Calculated properties

Formula & Symmetry & Case & Theory & Result & experimental value \\
\hline
intermetallic RhPd$_3$ & No. 65 & - & PET-OMat-S (machine-learned potential) & shear modulus (Hill average) 62.56 GPa; Young's modulus (Hill average) 168.1 GPa; Poisson's ratio (Hill average) 0.344; longitudinal speed of sound in a polycrystal 4.731 km/s; transverse speed of sound in a polycrystal 2.310 km/s; elastic Debye temperature 313.6 K & - \\
manganese bismuth iron oxide (MnBi$_2$FeO$_6$) & No. 148 & - & MACE-MPA-0 (machine-learned potential) & shear modulus (Hill average) 45.63 GPa; Young's modulus (Hill average) 119.6 GPa; elastic constant C11 183.7 GPa; elastic constant C12 98.84 GPa; elastic constant C13 56.31 GPa; elastic constant C33 164.8 GPa & - \\
Zr$_3$SiN & No. 63 & - & PET-OMat-S (machine-learned potential) & shear modulus (Hill average) 86.24 GPa; Young's modulus (Hill average) 218.2 GPa; Poisson's ratio (Hill average) 0.265; longitudinal speed of sound in a polycrystal 6.530 km/s; transverse speed of sound in a polycrystal 3.693 km/s; elastic Debye temperature 479.5 K & - \\
Hf3Ti2In3 & Immm & - & MACE-MPA-0 (machine-learned potential) & shear modulus (Hill average) 46.22 GPa; Young's modulus (Hill average) 121.3 GPa; Poisson's ratio (Hill average) 0.312; longitudinal speed of sound in a polycrystal 4.159 km/s; transverse speed of sound in a polycrystal 2.172 km/s; elastic Debye temperature 263.6 K & - \\
C14H20MnN2S10 & P-1 & - & rVV10 & shear modulus (Hill average) 5.29 GPa; Young's modulus (Hill average) 13.91 GPa; largest spin moment on one atom 4.361 μB; Poisson's ratio (Hill average) 0.315 & - \\
MgRhF6 & P-3 & - & SevenNet-0 (machine-learned potential) & shear modulus (Hill average) 19.79 GPa; Young's modulus (Hill average) 45.64 GPa; highest zone-centre vibration of the computed cell 598.1 cm⁻¹; energy relative to the R-3 order 143.7 meV/atom; Poisson's ratio (Hill average) 0.153; longitudinal speed of sound in a polycrystal 3.654 km/s & - \\
intermetallic WSn$_2$ & No. 70 & - & SevenNet-0 (machine-learned potential) & shear modulus (Hill average) 29.89 GPa; Young's modulus (Hill average) 82.97 GPa; Poisson's ratio (Hill average) 0.388; longitudinal speed of sound in a polycrystal 3.873 km/s; transverse speed of sound in a polycrystal 1.657 km/s; elastic Debye temperature 200.8 K & - \\
intermetallic Pt$_2$Ag & No. 139 & - & PET-OMat-S (machine-learned potential) & shear modulus (Hill average) 52.26 GPa; Young's modulus (Hill average) 142.6 GPa; elastic constant C11 297.6 GPa; elastic constant C12 100.1 GPa; elastic constant C13 144.8 GPa; elastic constant C33 211.9 GPa & - \\
palladium lead sulfide (PdPbS) & No. 29 & at the lattice parameters of PdSnS & PET-OMat-S (machine-learned potential) & shear modulus (Hill average) 27.65 GPa; Young's modulus (Hill average) 76.63 GPa; Poisson's ratio (Hill average) 0.386; longitudinal speed of sound in a polycrystal 3.938 km/s; transverse speed of sound in a polycrystal 1.698 km/s; elastic Debye temperature 210.6 K & - \\
calcium vanadium selenide (CaV$_2$Se$_4$) & No. 12 & - & PET-OMat-S (machine-learned potential) & shear modulus (Hill average) 30.36 GPa; Young's modulus (Hill average) 76.54 GPa; Poisson's ratio (Hill average) 0.261; longitudinal speed of sound in a polycrystal 4.463 km/s; transverse speed of sound in a polycrystal 2.540 km/s; elastic Debye temperature 295.2 K & - \\
ordered In$_{0.5}$Ga$_{0.5}$P$_{0.25}$Sb$_{0.75}$ & No. 156 & - & PBEsol & shear modulus (Hill average) 23.41 GPa; Young's modulus (Hill average) 60.58 GPa; elastic constant C11 78.34 GPa; elastic constant C12 35.55 GPa; elastic constant C13 27.06 GPa; elastic constant C33 106.1 GPa & - \\
BaAg$_2$SbSi & No. 107 & - & PET-OMat-S (machine-learned potential) & shear modulus (Hill average) 27.59 GPa; Young's modulus (Hill average) 70.71 GPa; elastic constant C11 89.79 GPa; elastic constant C12 25.22 GPa; elastic constant C13 43.18 GPa; elastic constant C33 83.54 GPa & - \\
Ag2CdGeSSe3 & P1 & - & PET-OMAD-S (machine-learned potential) & shear modulus (Hill average) 15.38 GPa; Young's modulus (Hill average) 42.24 GPa; highest zone-centre vibration of the computed cell 342.3 cm⁻¹; energy relative to the Cm order 0.793 meV/atom; Poisson's ratio (Hill average) 0.373; longitudinal speed of sound in a polycrystal 3.678 km/s & - \\
ordered Mg$_{0.5}$Zn$_{0.5}$LaIn & No. 63 & - & PET-OMat-S (machine-learned potential) & shear modulus (Hill average) 18.23 GPa; Young's modulus (Hill average) 48.02 GPa; highest zone-centre vibration of the computed cell 255.4 cm⁻¹; energy relative to the Immm order 9.514 meV/atom; Poisson's ratio (Hill average) 0.317; longitudinal speed of sound in a polycrystal 3.396 km/s & - \\
potassium thallium bromide (KTlBr$_2$) & No. 166 & at the lattice parameters of KTlI$_2$ & r²SCAN & shear modulus (Hill average) 4.85 GPa; Young's modulus (Hill average) 11.40 GPa; elastic constant C11 12.23 GPa; elastic constant C12 2.55 GPa; elastic constant C13 2.57 GPa & - \\
In$_5$BAlP$_7$ & No. 160 & - & PET-MAD-S 1.6 (machine-learned potential) & shear modulus (Hill average) 30.97 GPa; Young's modulus (Hill average) 81.38 GPa; elastic constant C11 109.7 GPa; elastic constant C12 58.40 GPa; elastic constant C13 41.69 GPa; elastic constant C33 156.9 GPa & - \\
SrOs2O6 & P63/mcm & - & N12 & shear modulus (Hill average) 34.69 GPa; Young's modulus (Hill average) 93.56 GPa; elastic constant C11 208.8 GPa; elastic constant C12 133.8 GPa; elastic constant C13 60.17 GPa; elastic constant C33 104.1 GPa & - \\
Cs2PtCl4IBr & I4mm & - & MACE-MPA-0 (machine-learned potential) & shear modulus (Hill average) 5.09 GPa; Young's modulus (Hill average) 12.58 GPa; elastic constant C11 19.37 GPa; elastic constant C12 5.91 GPa; elastic constant C13 4.09 GPa; elastic constant C33 9.53 GPa & - \\
ordered Mg$_{0.5}$Hg$_{0.5}$PbAs$_2$ & No. 82 & at the lattice parameters of MgHgSn$_2$As$_4$ & r²SCAN & shear modulus (Hill average) 19.63 GPa; Young's modulus (Hill average) 53.25 GPa; elastic constant C11 77.48 GPa; elastic constant C12 54.78 GPa; elastic constant C13 53.94 GPa; elastic constant C33 75.90 GPa & - \\
LaMn2Si2N & Cmmm & - & PET-OMat-S (machine-learned potential) & shear modulus (Hill average) 105.1 GPa; Young's modulus (Hill average) 247.8 GPa; highest zone-centre vibration of the computed cell 592.8 cm⁻¹; Poisson's ratio (Hill average) 0.179; longitudinal speed of sound in a polycrystal 6.513 km/s; transverse speed of sound in a polycrystal 4.071 km/s & - \\
intermetallic Ti$_4$Co$_2$CuIn$_4$ & No. 10 & - & SevenNet-l3i5 (machine-learned potential) & shear modulus (Hill average) 30.52 GPa; Young's modulus (Hill average) 82.38 GPa; Poisson's ratio (Hill average) 0.349; longitudinal speed of sound in a polycrystal 4.288 km/s; transverse speed of sound in a polycrystal 2.063 km/s; elastic Debye temperature 265.9 K & - \\
intermetallic NiAu$_5$ & No. 10 & - & EAM (force field) & shear modulus (Hill average) 34.37 GPa; Young's modulus (Hill average) 96.50 GPa; Poisson's ratio (Hill average) 0.404; longitudinal speed of sound in a polycrystal 3.442 km/s; transverse speed of sound in a polycrystal 1.383 km/s; elastic Debye temperature 184.8 K & - \\
BaSrCa$_2$P$_2$O & No. 107 & - & MACE-MPA-0+D3(BJ) (machine-learned potential) & shear modulus (Hill average) 36.57 GPa; Young's modulus (Hill average) 91.27 GPa; elastic constant C11 114.3 GPa; elastic constant C12 36.37 GPa; elastic constant C13 29.81 GPa; elastic constant C33 122.5 GPa & - \\
anatase-type SnO2 & I41/amd & - & r²SCAN & shear modulus (Hill average) 55.94 GPa; Young's modulus (Hill average) 150.8 GPa; energy relative to the Pbca structure 24.05 meV/atom; Poisson's ratio (Hill average) 0.347; longitudinal speed of sound in a polycrystal 6.263 km/s & SnO2 (P42/mnm): Young's modulus 230 GPa (typical, dense ceramic), Poisson's ratio 0.29 (single crystal, Voigt-Reuss-Hill average of ultrasonic elastic constants); SnO2 (rutile, P42/mnm): shear modulus 101.8 GPa, longitudinal speed of sound 7.02 km/s \\